naquite (FeSi), P_Si center, 12.5% P-doped / DFT (PBEsol) / cell length a 4.417 Å / average distance from the dopant site to its 13 nearest neighbors 2.536 Å / relative change in volume per atom -0.402 %
rutile IrO2, (001) slab, slab thickness = 9.5 Å / DFT (PBEsol) / calculated band-gap energy 0.0 eV [lab value: bulk IrO2 (rutile, P42/mnm): band gap 0 eV (metallic, no gap)]
BaZrP2O8 in P-3m1, Ge substituting for P, 1 in 6 / PW91 / total spin magnetic moment of the cell 1 Bohr magnetons / largest atomic spin magnetic moment 0.408 Bohr magnetons
NbCrP in No. 62 / DFT (PBE) / cell length a 6.268 Å / lattice parameter b 3.535 Å / lattice parameter c 7.381 Å / volumetric mass density 7.142 g/cm^3 / average nearest-neighbor distance 2.418 Å / shortest interatomic contact 2.327 Å [lab value: a = 6.228, b = 3.526, c = 7.378 Å (orthorhombic TiNiSi-type, single crystal, 300 K, Pnma setting, single-crystal x-ray diffraction, on the paper's own axes)]
Cd2HgSe3 in No. 156 / PBEsol0 / calculated band-gap energy 1.2 eV
WMoN2 in No. 156, S_N center (site 2 of 4), 1 of 16 replaced / DFT (PBE) / substitution energy 2.2 eV
YSc3AlN5 in Cm, neutral Sc vacancy (site 1 of 3), 50-atom cell / r2SCAN meta-GGA (remark: doubtful: the moment doesn't fit the electron count, so bands are partly filled on this k-mesh) / calculated width of the largest electronic gap close to E_F 0.682 eV / calculated gap between the highest occupied and lowest unoccupied levels 0.000 eV
YInV2O8 in I-4 / PET-MAD-S 1.6 (machine-learned potential) / Hill shear modulus 54.01 GPa / Young's modulus (Voigt–Reuss–Hill average) 145.3 GPa / highest Γ-point phonon frequency of the simulation cell 821.7 cm-1 / mixing energy relative to YVO4 and InVO4 in the I41/a structure 7.705 meV per atom / Poisson's ratio from the Hill-averaged bulk and shear moduli 0.345 / polycrystalline longitudinal elastic wave velocity v_l 6.587 km s⁻¹
NaBa3Ru2O9 in P63/mmc, La substituting for Ba (site 1 of 2), 1 in 6 / DFT (PBE) (remark: not the ground state) / cell length a 5.956 Å / lattice parameter c 14.13 Å / average distance from the dopant site to its 12 nearest neighbors 2.908 Å / relative change in volume per atom -2.364 %
epsilon-Ag3Sn in Pmmn, (100) surface, 7.2 Å film / DFT-LDA / work function Φ 4.8 eV
In2GaAlN4 in No. 156, (11-20) slab, slab thickness = 5.1 Å / r2SCAN+D3(BJ) (remark: doubtful: it includes the strain energy of another functional's geometry) / γ_surf 1.8 J/m^2
Al5GaN4P2 in No. 157 / r2SCAN meta-GGA / atomic volume 13 A^3/atom
NiFe in No. 129, (110) slab, slab thickness = 3.5 Å / DFT-LDA / work function Φ 4.6 eV
TiGa3, (100) thin film, t ≈ 8 Å, outermost Ga atoms replaced with Ge / r2SCAN meta-GGA / density of states within about 0.2 eV of the Fermi energy 0.443 states/eV per atom
InGaSb2 in No. 156 / DFT (PBE) (remark: doubtful) / Hill shear modulus 22.53 GPa / Young's modulus (Voigt–Reuss–Hill average) 56.81 GPa / C11 71.22 GPa / C12 25.99 GPa / C13 18.74 GPa / C33 86.76 GPa
Cd4Zn2S3Se3 in No. 156 / HSE06@PBE / calculated width of the largest electronic gap close to E_F 1.656 eV / calculated gap between the highest occupied and lowest unoccupied levels 1.656 eV
TiNb2Al9 in No. 12 / r2SCAN meta-GGA / cell length a 13.81 Å / lattice parameter b 5.411 Å / lattice parameter c 5.069 Å / volumetric mass density 4.202 g/cm^3 / average nearest-neighbor distance 2.696 Å / conventional-cell β 96.15 deg
Ge3C in No. 156 / PBE+D3(BJ) / density of states within about 0.4 eV of the Fermi energy 0.146 states/eV per atom
BaEuTi2O6 in No. 121 / MACE-MPA-0 (machine-learned potential) / atomic volume 13 A^3/atom
GeSi5 in No. 44, (100) slab, slab thickness 7.8 Å, H-passivated / DFT-LDA (remark: doubtful: it includes the strain energy of another functional's geometry) / surface formation energy with respect to the bulk and H2 molecules 0.137 J/m^2
PtNiGe2 in P21/m, (010) surface, 3.6 Å film / DFT (PBE) / γ_surf 0.9 J/m^2
CoZnTe2 in P-3m1 / DFT (PBEsol) / frequency of the lowest Γ-point optical mode (negative values denote imaginary frequencies) 100.2 cm-1
chalcopyrite CuGaTe2 / DFT (PBEsol) (remark: doubtful: it includes the strain energy of another functional's geometry) / E_form -0.2 eV/atom [lab value: formation enthalpy -168.2 kJ/mol]
MgTiCo6C2 in P4/mmm, neutral Ti-on-Mg antisite, 40-atom cell / r2SCAN meta-GGA / density of states within about 0.4 eV of the Fermi energy 0.579 states/eV per atom
GeSSe in No. 156 / PBE+D3(BJ) / cell length a 3.509 Å / lattice parameter c 5.821 Å / volumetric mass density 4.913 g/cm^3 / average nearest-neighbor distance 2.479 Å / average layer spacing d_avg 5.821 Å [lab value: GeSSe (α): density 4 g/cm³]
Ru2SnSeS2 in Pc / PET-MAD-S 1.6 (machine-learned potential) (remark: without LO-TO splitting) / highest Γ-point phonon frequency 456 cm-1
rutile NiF2 in P42/mnm, neutral F interstitial, 24-atom cell / r2SCAN+rVV10 / total spin magnetic moment of the cell 1 Bohr magnetons / largest atomic spin magnetic moment 1.927 Bohr magnetons
Sn3N4 in No. 159 / DFT (PBEsol) / E_form 0.2 eV/atom
MgCuPI in Pmm2, Te substituting for P, 12.5% Te / DFT (PBE) / cell length a 3.781 Å / lattice parameter b 4.381 Å / lattice parameter c 6.509 Å / average distance from the dopant site to its 4 nearest neighbors 2.709 Å / relative change in volume per atom 2.445 %
VSe2 in No. 164, two-dimensional structure, 2 layers thick / vdW-DF-cx (remark: not the ground state) / work function Φ 5.1 eV [lab value: VSe2 (P-3m1): work function 5 eV (film, 1 layer, 300 K, synchrotron photoemission)]
Ti2CrN3 in No. 71, Bi_Ti center, 25% Bi-doped / DFT (PBE) / density of states within about 0.4 eV of the Fermi energy 0.403 states/eV per atom / DOS spin polarization near E_F -12.36 % / total spin magnetic moment of the cell 4.311 Bohr magnetons / largest atomic spin magnetic moment 2.470 Bohr magnetons
BaSrZrSnO6 in No. 47 / DFT (PBE) (remark: doubtful) / harmonic average of the effective mass of holes over crystal directions 1.185 m_e